First-principles data

cubic perovskite NiLaO3
functional: r²SCAN
calculated bandgap energy: 0.00 eV
expt.: NiLaO3 (R-3c): band gap = 0 eV (a metal, no gap)

trigonal Sn3TaSSe7 (space group P3m1), -1% equibiaxial strain in (0001)
functional: HSE06+D3(BJ)
calculated bandgap energy: 0.00 eV

trigonal InGeP (space group P3m1), -1.5% equibiaxial strain in (0001)
functional: B1WC
calculated bandgap energy: 0.95 eV

monoclinic WSnO5 (space group C2), uniaxial strain ε = +3% along [010]
functional: HSE06
calculated bandgap energy: 3.85 eV

rhombohedral Ag2AlNaCl6 (space group R3), pressure: 6 GPa
functional: HSE06
calculated bandgap energy: 4.85 eV

Al4CO4 (space group Cmc21), +1.5% uniaxial strain along [001], other dimensions held
functional: r2SCAN+D4
calculated bandgap energy: 4.29 eV

rhombohedral GaZn3Y4 (space group R-3m), uniaxial strain ε = +3.6% along [1-100]
functional: PBEsol
calculated bandgap energy: 0.00 eV

monoclinic Pt2SnHfS8 (space group C2/c)
functional: HSE06
calculated bandgap energy: 1.75 eV